Computed values

At the B3PW91 level, half-Heusler TiPtGe (+2.4% (110) biaxial strain) shows a calculated VBM–CBM gap of 1.80 eV.

According to LDA, NbPtSe2Te2 in P-3m1 has a calculated VBM–CBM gap of 0.00 eV.

At the rev-vdW-DF2 level, Pd2Se3 in R-3m (on the lattice of Pd2Te3) shows a DOS within ~0.2 eV of EF of 0.428 states/eV per atom.

According to HSE, PbBi₂HfO₆ in R3, No. 146 (lattice fixed to that of CaBi₂HfO₆) has a calculated minimum direct band gap of 3.471 eV.

At the GGA-PBEsol level, Sc₃Te₂S₂ in C2/m, No. 12 shows a DOS within ~0.2 eV of EF of 0.305 states/eV per atom.

According to HSE, PdNi₂In in I4̄m2, No. 119 has a DOS within ~0.2 eV of EF of 0.474 states/eV per atom and an average band velocity magnitude at EF of 5.294 10⁵ m/s.

According to HSE, LuNiGa₅ in P4/mmm, No. 123 (+3% (001) biaxial strain) has a calculated VBM–CBM gap of 0.00 eV.

According to PET-OMat-S (machine-learned potential), MnPtCo₃Ni₃ in Amm2, No. 38 has a volume of 11.8 A^3/atom.

At the PET-OMat-S (machine-learned potential) level, HfMnIr₂Co₂Ga₂ in P4̄m2, No. 115 shows an arithmetic mean of the Voigt and Reuss shear moduli of 63.58 GPa, a Hill-averaged Young's modulus of 171.4 GPa, an elastic stiffness c11 of 291.8 GPa, an elastic stiffness c12 of 90.37 GPa, an elastic stiffness c13 of 173.4 GPa and an elastic stiffness c33 of 240.3 GPa.

According to r2SCAN+rVV10, V2FeIr3 in Cmmm (remark: doubtful) has a DOS within ~0.2 eV of EF of 0.601 states/eV per atom, a spin polarisation of the electronic states near the Fermi level of -35.40 % and a largest local magnetic moment (spin contribution) of 2.841 μB.

According to r²SCAN, FePt₄PdSb in P4/mmm, No. 123 has a volume of 16.6 A^3/atom.

At the GW (G0W0 from PBEsol) level, Ga6PAs5 in C2 (+3% uniaxial strain along [100]) shows a calculated VBM–CBM gap of 1.18 eV.

At the PET-OMat-S (machine-learned potential) level, SnInO₄ in I4̄m2, No. 119 (-1.2% (110) biaxial strain) shows a volume of 15.0 A^3/atom.

According to GGA-PBEsol, PtSc₂SnO₆ in R3, No. 146 has a lowest zone-centre optic mode frequency (negative when imaginary) of -187.7 cm⁻¹.

At the PBEsol+DMFT level, MnTiMoCo in P4mm, No. 99 shows a maximum PM-phase persistent d-shell moment of 1.566 μB, a highest instantaneous on-site magnetic moment of the d electrons of 2.454 μB and a ratio of the quasiparticle effective mass to the band mass of 2.683.

At the GGA-PBEsol level, Mo₂As₂P in Imm2, No. 44 (Imm2 chemical order, 30% hetero-pairs) shows a calculated VBM–CBM gap of 0.00 eV.

According to LDA, ordered Mg₀.₅Cd₀.₅SnTe₂ in P2/m, No. 10 (remark: doubtful: it includes the strain energy of another functional's geometry) has a formation enthalpy of -0.39 eV atom⁻¹.

According to r²SCAN, K₂BaMnV₂O₈ in P3̄m1, No. 164 has a largest local magnetic moment (spin contribution) of 4.455 μB.

According to PET-OMat-S (machine-learned potential), B1 CdO (biaxially strained by +2% in the (001) plane, cell otherwise fixed) has a total energy per atom referenced to zero strain of 8.609 meV/atom and a direction-averaged in-plane stress σip (positive for tension) of 4.787 GPa.

At the optB88-vdW+SOC level, Fe₃Ni₂ in P3̄m1, No. 164 shows a DOS within ~0.2 eV of EF of 1.042 states/eV per atom, a largest local magnetic moment (spin contribution) of 2.759 μB and a magnitude of the largest atomic orbital magnetic moment of 0.072 μB. In experiments on Fe0.6Ni0.4 (alloy, Fm-3m), the ordered moment is 2.44 μB (polycrystal, for Fe, 298 K, disordered, neutron scattering).

At the LDA level, Sc₂MnCdC in P4/mmm, No. 123 (remark: not the ground state; doubtful) shows a volume of 15.0 A^3/atom.

At the r2SCAN+D3(BJ) level, ordered Cd₀.₅Zn₀.₅O in Pmmm, No. 47 (P = 8 GPa) shows a volume of 10.8 A^3/atom.

At the HSEsol level, NbMoAlC in P3̄m1, No. 164 shows a calculated VBM–CBM gap of 0.00 eV.

According to HSE06+D3, C4H6N6O3 in C2/c has a length of lattice vector a of 12.76 angstrom, a unit-cell edge length b of 8.729 angstrom, a length of lattice vector c of 7.103 angstrom, a crystallographic density Dx of 1.683 g/cm³, an average distance from each atom to its closest neighbor of 1.144 angstrom and an angle β between the conventional lattice vectors a and c of 111.8 degrees. When C4H6N6O3 (C2/c) is measured, a = 12.844, b = 8.919, c = 6.988 Å (100 K, X-ray diffraction, on the paper's own axes).

According to HSEsol, AgIn₅ in I4/mcm, No. 140 has a calculated VBM–CBM gap of 0.00 eV.

According to r2SCAN+D3(BJ), Al₆Te₂Se₃S in P3m1, No. 156 (-1% (0001) biaxial strain) has a calculated minimum direct band gap of 1.971 eV.

At the GGA-PBEsol level, Co₇Pd₂ in P6̄2m, No. 189 (remark: without LO-TO splitting) shows a highest-frequency Γ mode without LO–TO splitting of 314 cm⁻¹.

At the GGA-PBEsol level, A15 V₃Si in Pm3̄n, No. 223 shows a volume of 12.6 A^3/atom. Experimentally, it has a volume of 13.30 Å³/atom (diffraction).

According to HSE06+D3, C24H14N2O2S2 in P21/c has a volume of 10.4 A^3/atom. In experiments on it, the volume is 10.27 Å³/atom (100 K, diffraction).

According to HSE, Au6In5 in C2/m (-4.5% uniaxial strain along [100]) has a volume of 21.0 A^3/atom.

At the r²SCAN level, LiCa2AgCl6 in R3 (at 0.5 GPa) shows a calculated minimum direct band gap of 4.351 eV.

At the HSE06+D3 level, CHN in I4mm, No. 107 (P = 4 GPa) shows a calculated minimum direct band gap of 7.673 eV.